First-principles data

Task: estimate the r²SCAN+rVV10 result for Cs3U3SnS8 in No. 166.
Answer: atomic volume 31.4 Å³/atom

Q: What does DFT (r2SCAN) give for Zr6Rh7Al16 in No. 225?
A: The atomic volume is 15.9 Å³/atom.

Q: What does DFT (r2SCAN) give for HfTiPd2Sn2 in Pm?
A: The atomic volume is 20.4 Å³/atom.

Q: What does r²SCAN+rVV10 give for TlCrHfSe4 in No. 10?
A: The atomic volume is 27.1 Å³/atom.

Q: What does DFT (r2SCAN) give for MnPd12Cu6 in No. 148?
A: The atomic volume is 13.9 Å³/atom.

Task: estimate the r²SCAN+rVV10 result for K5AgSb2 in No. 166.
Answer: atomic volume 36.4 Å³/atom

Task: estimate the DFT (r2SCAN) result for ScZr5 in No. 38.
Answer: atomic volume 23.6 Å³/atom

Q: What does r²SCAN+rVV10 give for Sr3Te2Se in Immm?
A: The atomic volume is 34.8 Å³/atom.

Q: What does r²SCAN+rVV10 give for CaLaCo in No. 12?
A: The atomic volume is 29.5 Å³/atom.

Q: What does DFT (r2SCAN) give for Ca2AgZn4Ge3 in No. 115?
A: The atomic volume is 19.0 Å³/atom.

Task: estimate the r²SCAN+rVV10 result for Rb5AuO2Se in No. 123.
Answer: atomic volume 31.6 Å³/atom

Q: What does DFT (r2SCAN) give for NbMoN in No. 129?
A: The atomic volume is 12.4 Å³/atom.

Task: estimate the DFT (r2SCAN) result for La4Pd12Ga in No. 229.
Answer: atomic volume 18.7 Å³/atom

Task: estimate the DFT (r2SCAN) result for TaAlSi in No. 43.
Answer: atomic volume 15.3 Å³/atom

Task: estimate the DFT (r2SCAN) result for Ba3Si3ON5Cl in No. 9.
Answer: atomic volume 16.7 Å³/atom

Task: estimate the DFT (r2SCAN) result for KRuV2O8 in C2/m.
Answer: atomic volume 15.6 Å³/atom

Q: What does r²SCAN+rVV10 give for ordered Rb0.75K0.25I in No. 13?
A: The atomic volume is 47.3 Å³/atom.

Q: What does DFT (r2SCAN) give for BaMg2AuGa in No. 107?
A: The atomic volume is 25.5 Å³/atom.

Q: What does DFT (r2SCAN) give for Ti12CuSn3 in No. 47?
A: The atomic volume is 17.4 Å³/atom.

Task: estimate the r²SCAN+rVV10 result for Cs2MgZnAs2 in Ibam.
Answer: atomic volume 28.8 Å³/atom

Task: estimate the DFT (r2SCAN) result for HfRh3Al2 in No. 123.
Answer: atomic volume 14.5 Å³/atom

Task: estimate the DFT (r2SCAN) result for YAg2Al2 in No. 129.
Answer: atomic volume 19.8 Å³/atom

Task: estimate the r²SCAN+U result for Li2CuCo2O6 in No. 12.
Answer: atomic volume 8.9 Å³/atom

Task: estimate the r²SCAN+rVV10 result for C11H14O3 in No. 1.
Answer: atomic volume 8.1 Å³/atom
Measurements on it find a volume of 8.74 Å³/atom (293 K, diffraction).